According to PET-OMAD-S+D3(BJ) (machine-learned potential), MgCu$_2$In$_2$S$_5$ (Cm) (biaxially strained by +3% in the (010) plane) has an atomic volume of 21.1 Å³/atom.
According to DFT-r2SCAN, MoRh$_2$Zn (P4/mmm) has a unit-cell parameter a of 2.810 Å, a cell length c of 7.056 Å, a D$_{calc}$ of 10.94 g/cm^3 and a ⟨d$_{NN}$⟩ of 2.641 Å.
According to r2SCAN+D3(BJ), BaS2O6 (R3) has a formation energy of -1.91 eV/atom.
At the DFT-HSE06 level, NiSc2SiO6 (R-3) shows a formation energy of -2.92 eV/atom.
At the SevenNet-l3i5 (machine-learned potential) level, W$_4$Nb$_3$Mo (Cm) shows a speed of sound (shear waves, polycrystal) of 2.091 km s⁻¹ and a θ$_D$ from elastic constants of 274.7 K.
At the PET-MAD-S 1.6 (machine-learned potential) level, Ga$_2$Al$_2$N$_3$As (P3m1) (biaxially strained by +1% in the (0001) plane) (remark: without LO-TO splitting) shows a highest phonon wavenumber at q = 0 (without LO–TO splitting) of 707 1/cm.
At the DFT-PBEsol level, MgPtTe (F$\bar{4}$3m) shows a density of states within about 0.2 eV of the Fermi energy of 0.168 states/eV per atom, a mean Fermi velocity ⟨v$_F$⟩ of 6.435 10⁵ m/s, a Hill shear modulus of 30.45 GPa, a Hill Young's modulus E$_H$ of 82.86 GPa, an elastic constant C$_{11}$ of 136.1 GPa and an elastic constant C$_{12}$ of 80.35 GPa.
At the EAM (force field) level, Ta$_3$W$_4$Ti (Pmm2) shows a lowest optical phonon frequency at Γ (imaginary shown as negative) of 85.46 1/cm.
According to HSE12, rhodium metal (I4/mmm) has a density of states within about 0.2 eV of the Fermi energy of 0.661 states/eV per atom and a mean Fermi velocity ⟨v$_F$⟩ of 11.75 10⁵ m/s.
According to DFT-r2SCAN, RhNiZn$_2$ (P4/mmm) (remark: without LO-TO splitting) has a highest phonon wavenumber at q = 0 (without LO–TO splitting) of 276 1/cm.
At the MACE-MPA-0 (machine-learned potential) level, Hg$_2$ZnSSe$_2$ (Imm2) shows a lowest optical phonon frequency at Γ (imaginary shown as negative) of 27.20 1/cm.
According to DFT-PBEsol, MnCu$_4$In (F$\bar{4}$3m) (ε_[110] = +3%, uniaxial) has a density of states within about 0.2 eV of the Fermi energy of 0.304 states/eV per atom, a spin polarization near E$_F$ of 38.25 %, a maximum local spin moment of 3.947 μ_B, an elastic strain energy of 4.862 meV per atom and a uniaxial stress σ (positive in tension) of 3.920 GPa. In the lab, unstrained MnCu4In (P63mc) shows an ordered moment of 4.5 μB (for Mn, at 22 K, by neutron diffraction).
At the DFT-PBEsol level, AuGaSe$_2$ (C2) shows a lowest optical phonon frequency at Γ (imaginary shown as negative) of 49.40 1/cm, an average high-frequency dielectric constant of 10.80 and a mean long-wavelength refractive index of 3.286.
According to DFT-HSE06, Sn$_2$Cd$_4$SeTe$_5$ (P3m1) has a calculated bandgap of 0.00 eV.
According to DFT-r2SCAN, Y4Ir2AgAuC2 (I4/mmm) has a D$_{calc}$ of 9.193 g/cm^3, a ⟨d$_{NN}$⟩ of 2.402 Å, a unit-cell parameter a of 7.091 Å, a cell length c of 7.679 Å, a mean separation ⟨d⟩ between gold and its 22 closest neighbors of 3.608 Å and a mean separation ⟨d⟩ between silver and its 22 closest neighbors of 3.608 Å.
At the DFT-PBEsol level, La$_2$GaFeO$_6$ (R$\bar{3}$) (remark: not the ground state; doubtful) shows a directionally averaged hole effective mass (harmonic mean) of 1.077 m₀.